Calculated properties

HfTi3O8 (space group P2), +2% uniaxial strain along [001] / MACE-MPA-0 (machine-learned potential) / cell volume per atom: 11.1 Å3/atom
Hf1 Se2 Te2 Zr1, 2D form, cell parameters taken from ZrTiSe<sub>2</sub>Te<sub>2</sub> / DFT-LDA (remark: doubtful) / vacuum work function: 4.92 eV
Fe6 Ge3 Li1 Si1 (space group R3m), uniaxial strain ε = -2.4% along [0001] / DFT (PBE) / average lateral strain: 0.471 %
gallium aluminum arsenide Ga<sub>3</sub>Al<sub>2</sub>As<sub>5</sub> (space group R3m) / DFT (PBEsol) / electron band mass: 0.05 m_0
InS (space group R3m), on the lattice of InSe / HSE06@PBE / computed E<sub>g</sub>: 0.85 eV; vs experiment: unstrained InS (orthorhombic, Pnnm): band gap 2.07 eV (4.2 K)
L10 FeNi, +1% biaxial strain parallel to (001) / LDA (VWN) / net magnetic moment μ: 1.57 μB per atom; vs experiment: unstrained Fe0.5Ni0.5 (alloy, Fm-3m): saturation moment per atom 1.69 μB (experimental value quoted from Swartzendruber et al.)
ThPtPb intermetallic (space group P-62m), cell parameters taken from ThCoPb / DFT (PBEsol) / DOS near E<sub>F</sub> (about ±0.2 eV): 0.902 states/eV per atom
tantalum molybdenum nitride Ta<sub>5</sub>MoN<sub>6</sub> (space group P-6m2), +1.2% biaxial strain parallel to (0001) / vdW-DF-C09 / cell volume per atom: 10.8 Å3/atom
titanium orthosilicate (TiSiO<sub>4</sub>) (space group P2) / HSE06 hybrid DFT / computed E<sub>g</sub>: 5.25 eV
K2TaNbO6 (space group R3m), +0.75% biaxial strain in the (0001) plane / DFT (PBE) / computed direct gap E<sub>g</sub>,dir: 2.346 eV
Li2CdPd (space group Fm-3m), on the lattice of Li2CdPb / DFT (PBEsol) / ⟨d<sub>NN</sub>⟩: 2.917 angstrom / mean bond length between the Pd site and its 8 nearest neighbours: 2.917 angstrom
Al1 Ga1 N1 Sb1 (space group P3m1) / DFT-LDA (remark: doubtful) / DOS near E<sub>F</sub> (about ±0.2 eV): 0.284 states/eV per atom / average Fermi velocity: 7.813 10⁵ m/s